## Ta3Mo5 (Im-3m)
DFT (PBEsol) results
volume: 16.1 Å³ per atom

## Pt5Ag (P4/mmm), neutral Pt vacancy (site 1 of 3), 24-atom cell
DFT (r2SCAN) results
mean outward shift of the defect site's first shell of neighbours: -0.043 Å
largest shift of a host atom: 0.074 Å

## Al4Ag5 (I4/mmm), (100) surface plane, 8.7 Å thick
HISS results
remark: doubtful: it includes the strain energy of another functional's geometry
surface energy: 1.02 J/m²

## GaIn2Ag3Au3Y3 (Imm2)
SevenNet-l3i5 (machine-learned potential) results
volume: 21.0 Å³ per atom

## YPdAs (P4/nmm), Sb substituting for As, 1 in 8
DFT-LDA results
density of states within about 0.4 eV of the Fermi level: 0.174 states/eV per atom

## MnLaSi (P4/nmm), (100) surface plane, 6.0 Å thick
MACE-MPA-0 (machine-learned potential) results
surface energy: 0.93 J/m²

## Al9NbTi2 (I4/mmm), hafnium incorporated on the titanium sublattice (HfTi), 1 out of 8
DFT (r2SCAN) results
lattice constant a: 3.832 Å
lattice constant c: 25.83 Å
mean distance from the doped site to its 12 nearest neighbours: 2.853 Å
change in volume per atom: 0.738 %

## SrPtAs (P-6m2), (11-20) surface, 10.6 Å film
HSEsol results
theoretical band gap: 0.00 eV
experimental value: bulk SrPtAs (P63/mmc): band gap 0 eV (a metal, no gap)

## TiZr6C7 (C2/m), scandium incorporated on the zirconium sublattice (ScZr) (site 1 of 3), 1 out of 18
DFT (PBEsol) results
density of states within about 0.4 eV of the Fermi level: 0.177 states/eV per atom

## beta-CuCNS (P6_3mc), iron incorporated on the copper sublattice (FeCu), 1 out of 8
DFT (PBEsol) results
net spin moment of the cell: 3 μB
largest spin moment on one atom: 2.478 μB

## ZnMgO2 (P2/m), neutral vacancy on the oxygen sublattice (VO) (next to 5 Mg and 1 Zn), 32-atom supercell, referenced to the pure elements
r2SCAN+D4 results
formation energy: 6.62 eV

## clinopyroxene MgGeO3
HSEsol results
theoretical widest gap near the Fermi level: 4.521 eV
theoretical gap between filled and empty levels: 4.521 eV
experimental value: MgGeO3 (Pbca): optical gap 5.68 eV (polycrystal, 295 K, diffuse reflectance)